We ran MACE-MPA-0 (machine-learned potential) on monoclinic bismuth antimonide (BiSb) (space group P21/m) and found that its atomic volume is 34.9 Å³ per atom. When AgBiSCl2 (space group Cmcm) is calculated with SevenNet-l3i5+D3(BJ) (machine-learned potential), the atomic volume is 23.5 Å³ per atom. In experiments on it, the volume is 24.02 Å³/atom (diffraction). When monoclinic Cu2F7NaNi (space group C2/c) is calculated with PBE+U, the atomic volume is 12.3 Å³ per atom. When triclinic ordered Sn0.25Ge0.25Si0.5O2 (space group P1) is calculated with rigid-ion Morse (force field), the atomic volume is 18.0 Å³ per atom. When B20 ruthenium monosilicide is calculated with DFT (r2SCAN), the atomic volume is 13.0 Å³ per atom. When reidite (zirconium orthosilicate) (+1% biaxial strain in the (001) plane) is calculated with DFT-PBE, the atomic volume is 10.2 Å³ per atom. Experiment gives unstrained ZrSiO4 (I41/a) a volume of 10.09 Å³/atom (diffraction). When LaRu2P2 (space group I4/mmm) (-1.2% biaxial strain in the (110) plane) is calculated with DFT-PBE, the atomic volume is 17.5 Å³ per atom. When Ag2ClBr (space group P3m1) is calculated with DFT (r2SCAN), the atomic volume is 28.7 Å³ per atom. When InAlO3 (space group Cm) (-0.75% uniaxial strain along [001]) is calculated with SevenNet-l3i5 (machine-learned potential), the atomic volume is 11.8 Å³ per atom. When CsFeS2 (space group Immm) (+3% biaxial strain in the (001) plane) is calculated with SevenNet-0 (machine-learned potential), the atomic volume is 30.6 Å³ per atom. In the lab, unstrained CsFeS2 (Immm) shows a volume of 28.79 Å³/atom (diffraction). We ran DFT-PBEsol on hexagonal AgCZr2 (space group P63/mmc) (-1% biaxial strain in the (0001) plane) and found that its atomic volume is 16.6 Å³ per atom. When rhombohedral Cr2N5Ti2Zr (space group R3m) (+1% uniaxial strain along [0001]) is calculated with DFT-PBE, the atomic volume is 9.8 Å³ per atom. When lacunar spinel GaS8V4 (space group F-43m) is calculated with CHGNet 0.3.0 (machine-learned potential), the atomic volume is 17.6 Å³ per atom. Experiment gives it a volume of 17.34 Å³/atom (diffraction). When cubic CuSn (space group Pm-3m) is calculated with AM05, the atomic volume is 18.1 Å³ per atom. In experiments on CuSn (P63/mmc), the volume is 19.33 Å³/atom (diffraction). We ran DFT (r2SCAN) on SiCO4 (space group P21) (+0.8% biaxial strain in the (010) plane) and found that its atomic volume is 10.8 Å³ per atom. When CuPt-ordered Ga2SbAs (space group R3m) is calculated with PET-MAD-S 1.6 (machine-learned potential), the atomic volume is 26.1 Å³ per atom. When monoclinic CaCd2Mg2S6Zn (space group Cm) is calculated with DFT-PBEsol, the atomic volume is 23.8 Å³ per atom. When PtAu (space group R-3m) is calculated with EAM (force field), the atomic volume is 17.1 Å³ per atom. When orthorhombic AuCuLi (space group Imma) is calculated with DFT-PBEsol, the atomic volume is 15.7 Å³ per atom. When tetragonal iron (Fe) (space group I4/mmm) is calculated with MACE-MPA-0 (machine-learned potential) (remark: doubtful), the atomic volume is 10.3 Å³ per atom. Experiment gives Fe (Im-3m) a volume of 11.73 Å³/atom (diffraction). We ran r2SCAN+D3(BJ) on TaMo2ReS8 (space group Pmm2) (-1.5% biaxial strain in the (010) plane) and found that its atomic volume is 17.4 Å³ per atom. We ran DFT-PBEsol on TaWAs4 (space group Cmmm) and found that its atomic volume is 16.1 Å³ per atom. When tetragonal CoMn2Ni (space group P4/mmm) is calculated with DFT-PBEsol, the atomic volume is 11.5 Å³ per atom. When cubic GeTi (space group Fm-3m) is calculated with DFT-PBE, the atomic volume is 17.5 Å³ per atom. When HfCoNiSi2 (space group F222) (I-4m2 order) is calculated with DFT-PBEsol, the atomic volume is 13.1 Å³ per atom. We ran BLYP on Au4SnIn (space group R3) (at 8 GPa) and found that its atomic volume is 20.6 Å³ per atom. We ran CHGNet 0.3.0 (machine-learned potential) on In2V2O3S3 (space group C2) (+1.6% biaxial strain in the (001) plane) and found that its atomic volume is 18.0 Å³ per atom. We ran PET-OMat-S (machine-learned potential) on hexagonal Co6Ge3Si3Ti (space group P-6m2) and found that its atomic volume is 12.3 Å³ per atom. When cubic double perovskite cesium silver indium bromide is calculated with PET-MAD-S 1.6+D3(BJ) (machine-learned potential), the atomic volume is 33.0 Å³ per atom. We ran rev-vdW-DF2 on tetragonal CdO3PbZn (space group P4mm) and found that its atomic volume is 16.4 Å³ per atom. When ZrZnP (space group P-62m) (-1.2% uniaxial strain along [0001]) is calculated with DFT-PBE, the atomic volume is 16.1 Å³ per atom. We ran PET-OMat-S (machine-learned potential) on orthorhombic HfMoN2 (space group Imm2) (-1% uniaxial strain along [100]) and found that its atomic volume is 11.0 Å³ per atom.